Task: estimate the PBE+D3(BJ) result for MgO in Fm-3m (+1.5% uniaxial strain along [110]).
Answer: cell volume per atom 9.4 Å3/atom
As measured, unstrained MgO (Fm-3m) has a volume of 9.31 Å³/atom (296 K, diffraction).

Q: What does RPBE give for cubic perovskite KMgF$_{3}$ (+0.5% (110) biaxial strain)?
A: The cell volume per atom is 14.2 Å3/atom.
Experiment gives unstrained KMgF3 (Pm-3m) a volume of 12.67 Å³/atom (diffraction).

Task: estimate the PET-OMat-S (machine-learned potential) result for ordered Ta$_{3}$Sn$_{0.5}$Ge$_{0.5}$ in Pm$\bar{3}$ (+1% (001) biaxial strain).
Answer: cell volume per atom 18.3 Å3/atom

Q: What does PBE+D3(BJ) give for BiSbSe2Te in C2/m?
A: The cell volume per atom is 29.0 Å3/atom.

Task: estimate the DFT (LDA) result for Ga$_{2}$AlSb$_{3}$ in I$\bar{4}$m2.
Answer: cell volume per atom 27.9 Å3/atom

Q: What does PET-MAD-S 1.6 (machine-learned potential) give for LaOH in Fddd (under an applied pressure of 6 GPa)?
A: The cell volume per atom is 16.2 Å3/atom.

Task: estimate the DFT-PBEsol result for TiGe in P4/nmm.
Answer: cell volume per atom 15.9 Å3/atom

Q: What does MACE-MPA-0 (machine-learned potential) give for CSi7 in R3 (-1% uniaxial strain along [11-20])?
A: The cell volume per atom is 15.8 Å3/atom.

Task: estimate the MACE-MPA-0+D3(BJ) (machine-learned potential) result for Ti$_{3}$VO$_{8}$ in Cm (-2% (001) biaxial strain).
Answer: cell volume per atom 11.8 Å3/atom

Task: estimate the PET-OMat-S+D3(BJ) (machine-learned potential) result for Al2S3 in P-3m1.
Answer: cell volume per atom 18.1 Å3/atom

Task: estimate the DFT-PBE result for NaLuTi$_{2}$O$_{6}$ in Amm2 (under an applied pressure of 5 GPa).
Answer: cell volume per atom 11.4 Å3/atom

Task: estimate the DFT (LDA) result for ordered Cd$_{0.25}$Mg$_{0.75}$S$_{0.25}$Se$_{0.75}$ in R3m.
Answer: cell volume per atom 25.0 Å3/atom

Task: estimate the PET-OMAD-S (machine-learned potential) result for TaTi$_{3}$Si$_{4}$ in Pmmm.
Answer: cell volume per atom 14.6 Å3/atom

Q: What does DFT-PBEsol give for tetragonal BaTiO$_{3}$ in P4mm?
A: The cell volume per atom is 12.8 Å3/atom.
Measurements on BaTiO3 (P4mm) find a volume of 12.86 Å³/atom (diffraction).

Q: What does DFT-r2SCAN give for Zr2Ir in I4/mcm (+0.5% biaxial strain in the (001) plane)?
A: The cell volume per atom is 20.5 Å3/atom.

Task: estimate the PET-OMat-S+D3(BJ) (machine-learned potential) result for InGaO3 in Cm (+1.2% biaxial strain in the (001) plane).
Answer: cell volume per atom 12.6 Å3/atom
As measured, unstrained InGaO3 (P63/mmc) has a volume of 11.42 Å³/atom (diffraction).

Q: What does DFT-PBEsol give for B2 ZnAu in Pm$\bar{3}$m?
A: The cell volume per atom is 15.4 Å3/atom.
Experiment gives it a volume of 16.23 Å³/atom (diffraction).

Task: estimate the r2SCAN+rVV10 result for Nb$_{4}$Te$_{3}$ in R$\bar{3}$m.
Answer: cell volume per atom 21.2 Å3/atom

Task: estimate the DFT-PBE result for CuGe$_{2}$N$_{3}$ in Cmc2$_{1}$ (-2.4% (001) biaxial strain).
Answer: cell volume per atom 11.3 Å3/atom

Q: What does DFT-PBEsol give for Pd$_{9}$Al$_{2}$Ge in P$\bar{3}$m1?
A: The cell volume per atom is 14.3 Å3/atom.

Q: What does MACE-MPA-0 (machine-learned potential) give for B2 RuAl in Pm$\bar{3}$m?
A: The cell volume per atom is 13.6 Å3/atom.
Experimentally, RuAl (Pm-3m) has a volume of 13.39 Å³/atom (diffraction).

Task: estimate the DFT-PBEsol result for Fe in Fm$\bar{3}$m (opposite spins on successive (001) layers).
Answer: cell volume per atom 10.3 Å3/atom
Measurements on Fe (Fm-3m) find a volume of 11.58 Å³/atom (diffraction).

Q: What does PET-OMat-S (machine-learned potential) give for GdRu$_{2}$Pb$_{2}$ in I4/mmm?
A: The cell volume per atom is 23.3 Å3/atom.

Task: estimate the vdW-DF-C09 result for MgHgSe2 in R3m.
Answer: cell volume per atom 27.9 Å3/atom